Computed values

Compound; Symmetry; System; Functional; Remark; Result; lab value
Y2Hf2RuIr3; I4mm; -; PBEsol; -; "longitudinal speed of sound in a polycrystal 4.233 km/s; transverse speed of sound in a polycrystal 2.075 km/s; elastic Debye temperature 264.0 K"; -
Mg4CdZnO6; Pm; -; mBEEF; -; energy of mixing from Mg5ZnO6 and Cd5ZnO6 in the P-4m2 structure 15.59 meV/atom; -
In2Al4AsPSb4; #8; -; HISS+SOC; -; hole mass (harmonic mean over directions) 0.163 m_e; -
wurtzite boron monophosphide; -; +1% uniaxial deformation along [11-20]; GFN1-xTB (tight binding); -; volume 12.1 Å³/atom; unstrained BP (F-43m): volume 11.68 Å³/atom (diffraction)
Hf2ZrRh; #123; -; HSE06; without LO-TO splitting; highest zone-center phonon 184 cm-1; -
Y2HfN; #71; cell parameters taken from Sc2HfN; r2SCAN+D3(BJ); -; calculated band gap 0.00 eV; -
RuNi2Ge3; #123; -; HISS; -; calculated band gap 0.00 eV; -
Ca4Cd2SbAsBi2; #8; -; r²SCAN; -; mean distance from the Cd site to its first shell of neighbours 3.104 Å; -
SnGe7; #115; -; LDA; -; volume 23.2 Å³/atom; -
Cd2Zn4TeSSe4; #1; -; HISS+SOC; -; calculated band gap 2.16 eV; -
KLiSnS2; #12; -; r²SCAN; -; "lattice constant a 15.45 Å; lattice constant b 3.992 Å; lattice constant c 8.820 Å; density 2.839 g/cm³; mean distance to the nearest neighbour 2.566 Å; β of the conventional cell 100.1 °"; -
CdAg3; P-6m2; -; PBEsol; -; formation energy -0.02 eV/atom; -
Au2In3Sb; #115; -; r²SCAN; -; formation energy -0.21 eV/atom; -
ZrHfRu; #107; -; PET-OMat-S (machine-learned potential); without LO-TO splitting; highest zone-center phonon 211 cm-1; -
cubic zinc monoselenide; -; under an applied pressure of 1 GPa; Stillinger-Weber (force field); -; volume 22.4 Å³/atom; ZnSe (F-43m) at ambient pressure: volume 22.76 Å³/atom (diffraction)
TlNa2CuO2; #107; -; PBEsol; -; lowest optical phonon at the zone centre (negative if imaginary) 25.50 cm⁻¹; -
Hf2TiN; #71; -; PBEsol; -; "lattice constant a 3.238 Å; lattice constant b 4.075 Å; lattice constant c 9.632 Å; density 10.95 g/cm³; mean distance to the nearest neighbour 2.123 Å"; -
Mn6Al2GaSi3; #71; -; HSE06; doubtful: it relaxed to a cell whose proportions differ from the given one's by over 8%; volume 14.8 Å³/atom; -
Ba2SH2; #139; -; r²SCAN; doubtful; hole mass (harmonic mean over directions) 1.876 m_e; -
kesterite copper zinc tin selenide; #82; -; r²SCAN; -; formation energy -0.47 eV/atom; formation enthalpy -392 kJ/mol (calorimetry of direct synthesis from the elements)
Ba2Sc2AsP; #74; -; MS-PBEl; doubtful: it includes the strain energy of another functional's geometry; energy of mixing from BaScAs and BaScP in the P4/nmm structure 2.038 meV/atom; -
Ti2NbCN2; Imm2; -; HSE03; -; density of states within about 0.2 eV of the Fermi level 0.293 states/eV per atom; -
TiNb2WN4; #156; -; r2SCAN+SOC; -; formation energy -1.19 eV/atom; -
AgPt; #129; superlattice with 4/4 periodicity; HSEsol+SOC; -; volume 15.7 Å³/atom; -